trigonal PtIrNi2Si2 (P3m1, No. 156) by DFT (PBEsol) => volume per atom 12.9 Å3/atom
triclinic Cs2Bi2O5 (P1, No. 1), uniaxial [100] strain of -0.75% by DFT (PBEsol) => lowest optical phonon frequency at Γ (imaginary shown as negative) 37.85 1/cm, mean electronic dielectric constant ε∞ 4.555, directionally averaged long-wavelength refractive index 2.134
wolframite-type ScNbO4 (P2/c) by DFT (PBEsol) => bulk modulus K 174 GPa
tetragonal ordered Zr2Ge0.5Si0.5 (I422, No. 97), -3% (100) biaxial strain by HISS => lowest optical phonon frequency at Γ (imaginary shown as negative) 144.1 1/cm
rhombohedral ordered Cd0.25Zn0.75Se (R3m, No. 160) by GW (G0W0@r2SCAN) => computed smallest direct gap 2.026 eV [observed: Cd0.25Zn0.75Se (alloy, F-43m): band gap = 2.46 eV (film, 15 K, photoluminescence)]
cadmoselite (CdSe), +1% (10-10) biaxial strain, out-of-plane dimension fixed by HSE06 hybrid DFT => computed smallest direct gap 1.500 eV [observed: unstrained CdSe (hexagonal, P63mc): band gap = 1.74 eV]
orthorhombic Ga4As3Bi (Amm2, No. 38) by PET-OMAD-S (machine-learned potential) => volume per atom 24.8 Å3/atom
HfGe (Pnma) by OFR2 => density of electronic states g(E) within roughly 0.4 eV on either side of the Fermi level 0.275 states/eV per atom
FeSeS (Pmn21) by DFT (PBEsol) (remark: doubtful) => total (electronic + ionic) dielectric constant 31.3
tetragonal Ag2CdGeS4 (I-42m, No. 121), under uniaxial strain of +2% in the [100] direction, other dimensions fixed by r2SCAN meta-GGA (remark: without LO-TO splitting) => highest Γ-point phonon frequency 361 1/cm
cubic NbMo2 (Fd-3m, No. 227) by DFT-LDA => density of electronic states g(E) within roughly 0.2 eV on either side of the Fermi level 1.260 states/eV per atom
monoclinic BaYBS4 (C2/m, No. 12), constrained to the BaBiBS4 lattice by r2SCAN meta-GGA (remark: without LO-TO splitting) => highest Γ-point phonon frequency 871 1/cm
trigonal In2AlP3 (P3m1, No. 156) by DFT-LDA => volume per atom 23.0 Å3/atom
CoFI (P21/m) by r2SCAN+rVV10 => lowest optical phonon frequency at Γ (imaginary shown as negative) 50.74 1/cm
trigonal KIrS2 (P3m1, No. 156) by PET-OMat-S (machine-learned potential) => lowest optical phonon frequency at Γ (imaginary shown as negative) 86.39 1/cm
cubic CoGeSi (F-43m, No. 216) by N12 => volume per atom 13.3 Å3/atom
rhombohedral CdGaAsS (R3m, No. 160) by HLE17 => average electron effective mass 0.07 mₑ
LiYRhBi (F-43m) by DFT-LDA => volume per atom 18.2 Å3/atom
rhombohedral In2Ga2As3Sb (R3m, No. 160) by DFT (PBEsol) => volume per atom 26.9 Å3/atom
Au8MnCu3 (C2/m) by r2SCAN meta-GGA => formation energy from the elements -0.10 eV/atom
hexagonal Cs3BS3 (P63/m, No. 176) by r2SCAN meta-GGA => total (electronic + ionic) dielectric constant 3.8
rhombohedral RbSnSb (R3m, No. 160) by DFT (PBEsol) => bulk modulus K 23 GPa
rhombohedral CdHgZn3Te5 (R3m, No. 160) by r2SCAN meta-GGA => volume per atom 31.2 Å3/atom
orthorhombic CaLaZn4 (Imm2, No. 44) by LDA (VWN) => density of electronic states g(E) within roughly 0.2 eV on either side of the Fermi level 0.758 states/eV per atom
orthorhombic RbZnI3 (Cmc21, No. 36) by HSE06 hybrid DFT => highest Γ-point phonon frequency of the simulation cell 191.4 1/cm
Heusler Co2MnSb by DFT (PBEsol) => total magnetic moment per atom 1.48 Bohr magnetons per atom
tetragonal CsKTe (P4/nmm, No. 129) by r2SCAN meta-GGA => formation energy from the elements -1.24 eV/atom
trigonal ZrNbAlC (P-3m1, No. 164) by SevenNet-0 (machine-learned potential) => GH 48.72 GPa, Young's modulus (Voigt–Reuss–Hill average) 129.9 GPa, relative total energy (P63mc phase taken as zero) -3.39 meV per atom, VRH Poisson's ratio 0.333, aggregate compressional wave velocity VP 5.830 km s⁻¹, isotropic aggregate VS 2.914 km s⁻¹
trigonal CaZn2S2Te (P3m1, No. 156) by GLLB-SC => computed energy band gap 1.10 eV
α-cristobalite GeO2 (P41212, No. 92), +2% (110) biaxial strain by r2SCAN+D3(BJ)-ATM => volume per atom 14.7 Å3/atom [observed: unstrained GeO2 (P42/mnm): volume = 9.21 Å³/atom (diffraction)]
monoclinic ScSb3SeTe5 (Pm, No. 6) by rVV10 (remark: without LO-TO splitting) => highest Γ-point phonon frequency 213 1/cm
ZrPtNi4 (F-43m), at 2.5 GPa by PET-OMat-S (machine-learned potential) => volume per atom 12.8 Å3/atom